We ran PBE+D3 on neutral S on the Se site in Ga₄SeS₃ (#44) (32-atom cell, chemical potentials of the pure elements) (remark: doubtful: it includes the strain energy of another functional's geometry) and found that its defect formation energy is -0.32 eV.

When Ga₃Al₃As₅Sb (#156) is calculated with PBE0 (remark: doubtful), the theoretical widest gap near the Fermi level is 1.197 eV.

Experiment gives BN (P-6m2) an optical gap of 5.83 eV (film, 1 layer, UV-vis absorption). When a nanosheet of BN (#187) (3 ML) is calculated with HSE, the theoretical band gap is 5.74 eV.

Experiment gives In (A6, I4/mmm) a density of 7.31 g/cm³ (298 K). We ran r²SCAN on In (#220) and found that its lattice constant a is 6.828 Å, its density is 7.186 g/cm³, its mean distance to the nearest neighbour is 3.194 Å and its shortest distance between two atoms is 3.194 Å.

We ran PET-OMAD-S+D3(BJ) (machine-learned potential) on a (112̄0)-oriented surface of KCaCO₃F (#187) (7.7 Å thick layer) and found that its surface energy is 0.68 J/m2.

We ran GGA-PBE on a (110)-oriented surface of TiRuO₄ (#109) (9.3 Å thick layer) and found that its work function is 6.31 eV.

When a N substitutional on O (site 5 of 7) in Cd₂Zn₅O₇ (#160) (14.3% N-doped) is calculated with GGA-PBE, the lattice constant a is 3.325 Å, the lattice constant c is 58.86 Å, the mean distance from the doped site to its 4 nearest neighbours is 2.004 Å and the change in volume per atom is -0.558 %.

We ran GGA-PBEsol on a (100)-oriented surface of LaNi₂Ge₂ (#139) (6.2 Å thick layer) and found that its mean distance to the nearest neighbour is 2.456 Å, its distance between the film's outermost nuclei is 4.295 Å and its shortest distance between two atoms is 2.251 Å.